We ran r2SCAN on Al2AsGaSr (P3m1) and found that its volume per atom is 23.4 Å^3/atom.
When MnGaTe2I (P2/m) is calculated with r2SCAN, the volume per atom is 31.6 Å^3/atom.
When Ti2TaNbRu4 (P4/mmm) (-1% uniaxial strain along [110]) is calculated with r2SCAN, the volume per atom is 15.1 Å^3/atom.
We ran RPBE on B2CoPt (I-4m2) (+0.5% biaxial strain in the (001) plane) and found that its volume per atom is 9.6 Å^3/atom.
When GdRu2 (Fd-3m) (+2.4% biaxial strain in the (001) plane) is calculated with LDA, the volume per atom is 17.1 Å^3/atom.
We ran PBEsol on ilmenite-type NaNbO3 (R-3) and found that its volume per atom is 12.8 Å^3/atom. In experiments on it, the volume is 12.83 Å³/atom (diffraction).
We ran PBE on AlIn2P3 (P3m1) (+1% biaxial strain in the (11-20) plane) and found that its volume per atom is 24.8 Å^3/atom.
When Cd2SSe (R3m) is calculated with SevenNet-0+D3(BJ) (machine-learned potential), the volume per atom is 27.0 Å^3/atom.
We ran PBE on marcasite FeS2 (Pnnm) (-0.8% uniaxial strain along [001]) and found that its volume per atom is 13.6 Å^3/atom. Experiment gives unstrained FeS2 (Pnnm) a volume of 13.61 Å³/atom (diffraction).
When BInSb2 (R3m) is calculated with PET-OMAD-S (machine-learned potential), the volume per atom is 25.1 Å^3/atom.
We ran LDA on GeN4Sn2 (P2_1/m) and found that its volume per atom is 14.8 Å^3/atom.
We ran PBE on ScLuAl2O6 (Pmma) (at 6 GPa) and found that its volume per atom is 9.6 Å^3/atom.
We ran PBE+D3 on B1 CdO and found that its volume per atom is 13.6 Å^3/atom. Measurements on it find a volume of 12.95 Å³/atom (diffraction).
When GeN2OSi (Cm) (+3% biaxial strain in the (001) plane) is calculated with LDA, the volume per atom is 13.2 Å^3/atom.
When O5STi (Pnma) is calculated with SevenNet-l3i5 (machine-learned potential), the volume per atom is 14.1 Å^3/atom. Experimentally, O5STi (Pnma) has a volume of 12.95 Å³/atom (298 K, diffraction).
We ran PET-OMAD-S (machine-learned potential) on Hg2InVAs4 (I-4) and found that its volume per atom is 25.9 Å^3/atom.